Simulation summary

Mn2TiSnO6 (space group R3) by LDA+U -> V/N 11.1 Å^3/atom
rock-salt barium telluride (space group Fm-3m, #225) by GW (G₀W₀@PBEsol) -> computed band gap 2.64 eV
magnesium lead oxide (MgPbO2) (space group P4mm, #99) by vdW-DF-cx (remark: doubtful: it relaxed to a cell whose proportions differ from the given one's by over 8%) -> E_form -1.82 eV/atom
thallium hexafluorosilicate (space group Fm-3m, #225) by SCAN -> harmonic average of the effective mass of holes over crystal directions 1.173 m_e
Zr3Ge3N8 (space group Imm2, #44) by PET-OMat-S+D3(BJ) (machine-learned potential) (remark: without LO-TO splitting) -> highest phonon wavenumber at q = 0 (without LO–TO splitting) 846 cm^-1
RuCu intermetallic (space group P4/mmm, #123) by revPBE -> V/N 13.3 Å^3/atom
Y2CuGa8 intermetallic (space group P4/mmm, #123) by r²SCAN+SOC -> density of electronic states g(E) within roughly 0.4 eV on either side of the Fermi level 0.349 states/eV per atom
Au2Ni3Sn2 (space group Cm), -2.4% uniaxial strain along [010] by DFT (PBE) -> unit cell dimension a 11.82 Å, unit-cell parameter b 3.975 Å, lattice parameter c 5.391 Å, theoretical density 11.33 g/cm³, mean NN distance 2.552 Å, min. Ni–1NN distance 2.471 Å
ZnCdGeSiO6 (space group R3), +1% uniaxial strain along [0001] by DFT (PBEsol) -> electron effective mass m* 0.25 m_e
titanium tungsten carbide (TiWC) (space group P3m1, #156), -2% equibiaxial strain in (10-10) by SevenNet-0 (machine-learned potential) -> V/N 12.7 Å^3/atom
SrLiSn intermetallic (space group P6_3/mmc, #194) by DFT-LDA -> V/N 26.2 Å^3/atom
beta-silicon nitride by PET-OMAD-S (machine-learned potential) -> V/N 10.5 Å^3/atom [measured: volume = 10.39 Å³/atom (150 K, diffraction)]
ordered Hf0.5Zr0.5Se2 (space group I-4m2, #119) by DFT (PBE) (remark: without LO-TO splitting) -> highest phonon wavenumber at q = 0 (without LO–TO splitting) 199 cm^-1
barium cadmium phosphide (BaCd2P2) (space group P-3m1, #164), +1% equibiaxial strain in (11-20) by PBE0 -> computed minimum direct band gap 1.808 eV [measured: unstrained BaCd2P2 (P-3m1): band gap = 1.51 eV (extrapolated with Varshni's formula, for 0 K, by photoluminescence)]
iron rhodium germanide (FeRhGe) (space group P-62m, #189) by DFT (PBEsol) -> V/N 13.8 Å^3/atom
GeSi2O6 (space group C2, #5), +1% equibiaxial strain in (010) by DFT (PBE) -> E_strained − E_unstrained 0.692 meV per atom, ⟨σ∥⟩ (tension positive) 1.017 GPa
MoSeTe (space group P-6m2, #187) by DFT (PBEsol) (remark: doubtful) -> electron effective mass m* 0.46 m_e
Hf3Se4Te2 (space group P3m1, #156) by optB88-vdW -> V/N 27.5 Å^3/atom
iron distannide (space group Fmmm, #69), [001] axis strained uniaxially by -2% by DFT (PBEsol) -> net magnetization 0.00 μB/atom
Al13Os4 intermetallic (space group C2/m, #12), [100] axis strained uniaxially by -1.5% by PET-OMat-S (machine-learned potential) -> E_strained − E_unstrained 2.237 meV per atom, uniaxial stress (tension positive) -3.116 GPa
α-samarium metaborate by PBE0 -> computed band gap 4.83 eV
HfTiSbP (space group P-6m2, #187), ordered P3m1 structure with 5% unlike-atom pairs by DFT (PBE) -> theoretical density 8.092 g/cm³, mean NN distance 2.605 Å, unit cell dimension a 3.730 Å, lattice parameter c 25.82 Å
ordered Mg0.5Cd0.5Se (space group P3m1, #156) by DFT-LDA (remark: without LO-TO splitting) -> highest phonon wavenumber at q = 0 (without LO–TO splitting) 279 cm^-1
IrRhCo2 intermetallic (space group P3m1, #156) by vdW-DF-cx (remark: doubtful: the average over energy may be far from the value at the Fermi level itself, and can even change the other way) -> density of electronic states g(E) within roughly 0.2 eV on either side of the Fermi level 1.072 states/eV per atom